Simulation summary

DFT-HSE06 run on Be2SiO4 [I-42d] finished: calculated Eg = 8.04 eV [measured: Be2SiO4 (R-3): band gap 8.5 eV (single crystal, 300 K, estimate from VUV reflection and luminescence excitation spectra)]
r²SCAN+rVV10 run on CaAu(BF4)F6 [R-3] finished: calculated Eg = 2.55 eV
r²SCANh run on AuGa₁₅As₁₅I [Cm] finished: calculated Eg = 0.94 eV
r²SCAN0 run on LiSr₁₅(O₂)₁₆ [Cm] finished: calculated Eg = 2.03 eV
DFT-HSE06 run on Hg₂CdTeSeS [Cc] finished: calculated Eg = 0.44 eV
DFT-r2SCAN run on Y₂MgBe₂Si₂O₁₀ [P2₁/c] finished: calculated Eg = 4.73 eV
r²SCANh run on LiB₃N [P3̄m1] finished: calculated Eg = 3.10 eV
DFT-HSE06 run on WSiO₅ [Pna2₁] finished: calculated Eg = 3.34 eV
DFT-HSE06 run on In₃AsTe₃ [I4̄3m] finished: calculated Eg = 1.33 eV
DFT-HSE06 run on CeTbSe₃ [Fddd] (remark: 4f levels left out) finished: calculated Eg = 2.40 eV
r²SCAN+rVV10 run on Li₃Al₃SbAsTe₂Br₂ [Pmm2] finished: calculated Eg = 1.56 eV
HSEsol run on GdBi₇In₈S₂₄ [Cm] finished: calculated Eg = 2.00 eV